Computed values

crystal, symmetry, case, theory, calculated bandgap energy [eV], observed
C₁₄H₁₀Cl₄FeO₂S₇, No. 2, at 4 GPa, HSE06+D3(BJ), 0.6, -
Ir3 W2 Zn1, No. 123, -, DFT-r2SCAN, 0.0, -
P1 Sb2 Y3, No. 164, (0001) plane strained biaxially by -0.75%, DFT-r2SCAN, 0.0, -
MgAl₂O₄ (magnesium aluminate), No. 160, -3.6% uniaxial strain parallel to [112̄0], HSEsol, 6.7, -
Y₂Ge₂O₇ (yttrium pyrogermanate), No. 15, -, DFT-HSE06, 5.8, -
Fe8 Mn1 Ni3, No. 47, at 7.5 GPa, DFT-HSE06, 0.0, -
Ba2ZrTiO6, P4/mmm, -, DFT-HSE06, 3.3, "Ba2ZrTiO6 (alloy, Pm-3m): band gap = 3.3 eV (diffuse reflectance)"
TiMo3S2Te6, P3m1, -, MVS, 0.0, -
La2 Pt5 Si2, No. 123, keeping the Y₂Pt₅Si₂ lattice, HSEsol, 0.0, -
Pb5MgSeTe5, P3m1, -, vdW-DF2, 0.7, -
PbHg3Te4, Amm2, -, vdW-DF, 0.0, -
Co1 Nb2 Os3, No. 166, -, MS-PBEl, 0.0, -